Simulation summary

* hexagonal MoGe(10-10) surface (space group P6/mmm, No. 191), 10.9 Å thick film: DFT-LDA density of states within about 0.2 eV of the Fermi level 0.619 states/eV per atom
* HfTa3 (space group Cmmm), (010) surface, 11.8 Å film: GGA-PBEsol mean distance to the nearest neighbour 2.818 Å, distance between the film's outermost nuclei 10.16 Å, shortest distance between two atoms 2.740 Å
* hexagonal Be (space group P63/mmc, No. 194): GGA-PBEsol lattice constant a 2.258 Å, lattice constant c 3.558 Å, density 1.905 g/cm³, mean distance to the nearest neighbour 2.206 Å, mean distance from Be to its 12 nearest neighbours 2.232 Å; vs observed: a = 2.286, c = 3.585 Å (A3 (hexagonal close-packed), 298 K), density = 1.85 g/cm³ (HCP, 298 K)
* AgCuO (space group Cmme): TPSS calculated widest gap near the Fermi level 0.268 eV, calculated gap between filled and empty levels 0.268 eV
* tetragonal HfZrCu2Si4 (space group P4mm, No. 99): GGA-PBEsol (remark: doubtful) density of states within about 0.4 eV of the Fermi level 0.346 states/eV per atom
* monoclinic Ga2O3(100) surface, 17.7 Å thick film: GGA-PBE electron affinity 4.45 eV; vs observed: electron affinity = 4 eV (single crystal, (100) face, photoemission spectroscopy)
* hexagonal Ta2ZrN3(10-10) surface (space group P-62m, No. 189), 13.7 Å thick film: GGA-PBE mean distance to the nearest neighbour 2.101 Å, distance between the film's outermost nuclei 13.02 Å, shortest distance between two atoms 1.933 Å
* B4N3P (space group Cm): PET-OMat-S (machine-learned potential) shear modulus (Hill average) 235.7 GPa, Young's modulus (Hill average) 549.4 GPa, Poisson's ratio (Hill average) 0.166, Vickers hardness (empirical estimate) 35.59 GPa, longitudinal speed of sound in a polycrystal 13.34 km/s, transverse speed of sound in a polycrystal 8.444 km/s
* rhombohedral LiScS2 (space group R-3m, No. 166): GGA-PBE formation energy -1.80 eV per atom
* cubic ordered CsBr0.75Cl0.25 (space group Im-3m, No. 229): HSE06@PBE calculated band gap 5.87 eV
* tetragonal CrSi2(110) surface (space group I4/mmm, No. 139), 10.9 Å thick film: GGA-PBE (remark: doubtful) density of states within about 0.2 eV of the Fermi level 0.649 states/eV per atom
* In2AlPSb2 (space group Cm), (010) surface, 6.6 Å film: PBE+D3(BJ) (remark: doubtful: it includes the strain energy of another functional's geometry) surface energy 0.69 J/m²